DFT results

## manganese thiophosphate (MnPS3) [C2/m], +1% biaxial strain parallel to (001)
LDA+U results
largest atomic spin magnetic moment: 4.384 μB
measured: unstrained MnPS3 (monoclinic layered, antiferromagnetic, C2/m): ordered moment = 4.43 μB (for Mn, neutron powder diffraction)

## FeScO2Cl2, two-dimensional (2D) nanosheet
PBE results
remark: not the ground state
largest atomic spin magnetic moment: 4.130 μB

## CaMnAsBi [I4/mmm], +4.5% biaxial strain parallel to (001)
PBEsol results
largest atomic spin magnetic moment: 3.551 μB

## neodymium oxyselenide (Nd2O2Se) [P-3m1]
PBE+D3(BJ)+U results
remark: not the ground state
largest atomic spin magnetic moment: 2.840 μB

## EuMn4Al8 [I4/mmm]
PBE+U results
largest atomic spin magnetic moment: 6.660 μB

## MnTi2P2O10 [Fdd2]
r2SCAN results
largest atomic spin magnetic moment: 4.640 μB

## LiRh3Fe2O8 [R3m]
r2SCAN results
largest atomic spin magnetic moment: 4.030 μB

## Cu3MnF6 [R-3]
r2SCAN results
largest atomic spin magnetic moment: 4.620 μB

## Sr2MgReO6 [Fm-3m], under 5 GPa pressure
PBE results
remark: doubtful
largest atomic spin magnetic moment: 0.707 μB

## LiLa2RuO6 [P21/c]
PBE results
remark: not the ground state
largest atomic spin magnetic moment: 1.476 μB
measured: ordered moment = 2.2 μB (for Ru, give or take 0.2, by neutron diffraction)

## Ni2AuAgF7 [Imma]
r2SCAN results
largest atomic spin magnetic moment: 1.850 μB

## nickel hexafluoroantimonate (NiSb2F12) [P-1]
HSE06 results
largest atomic spin magnetic moment: 1.812 μB

## Li2Co3F8 [R-3m]
rev-vdW-DF2 results
largest atomic spin magnetic moment: 2.659 μB

## Ag2MnInF7 [Imma]
PBE+U results
largest atomic spin magnetic moment: 4.660 μB

## manganous sulfide (MnS) [P63/mmc], uniaxial strain ∥ [11-20]: -1.6%
PBE results
largest atomic spin magnetic moment: 3.780 μB
measured: unstrained MnS (α, Fm-3m): ordered moment = 5 μB (for Mn, 4.2 K)

## cesium tribromocuprate(II) (CsCuBr3) [P63/mmc]
PBEsol results
largest atomic spin magnetic moment: 0.284 μB

## chromous oxide (CrO) [P42/mmc]
PBEsol0 results
largest atomic spin magnetic moment: 3.515 μB

## MgMnTe2 [P-3m1]
SCAN results
remark: not the ground state
largest atomic spin magnetic moment: 4.410 μB

## PbMnCl2I2, two-dimensional (2D) nanosheet
PBEsol+U results
largest atomic spin magnetic moment: 4.631 μB

## barium iron tantalate (Ba2FeTaO6) [P4/mmm]
PBEsol results
largest atomic spin magnetic moment: 3.480 μB

## MnPBr [Pca21], (001)-layered antiferromagnetic order
HSEsol results
largest atomic spin magnetic moment: 3.692 μB

## LaBi2FeO6 [R3]
LDA (VWN) results
largest atomic spin magnetic moment: 3.843 μB

## K2CoZn2O4 [C2/c]
PBE+U results
largest atomic spin magnetic moment: 2.640 μB

## VS2, sheet
revPBE results
largest atomic spin magnetic moment: 0.906 μB

## Na3AgMnO3 [Cc]
PBE+U results
largest atomic spin magnetic moment: 4.440 μB

## VS2O6 [P21/c]
r2SCAN results
largest atomic spin magnetic moment: 1.060 μB

## CoInFeO4 [Imma]
PBE+U results
largest atomic spin magnetic moment: 4.280 μB

## KV4Co3O12 [R-3]
r2SCAN results
largest atomic spin magnetic moment: 2.550 μB

## KCdMnF6 [Imma]
PBE+U results
largest atomic spin magnetic moment: 3.830 μB

## BiFePbO5 [C2/m]
r2SCAN results
largest atomic spin magnetic moment: 3.920 μB

## manganese monotelluride (MnTe) [P63/mmc], shear strain of +3.38% between the [0001] and [11-20] directions
rSCAN results
largest atomic spin magnetic moment: 4.117 μB
measured: unstrained MnTe (NiAs type, P63/mmc): ordered moment = 5 μB (for Mn)

## Bi2FeAlO6 [R3], +0.75% biaxial strain parallel to (0001)
PBE results
largest atomic spin magnetic moment: 3.955 μB
strain-induced change in total energy: 1.145 meV/atom
mean in-plane stress (negative in compression): 2.300 GPa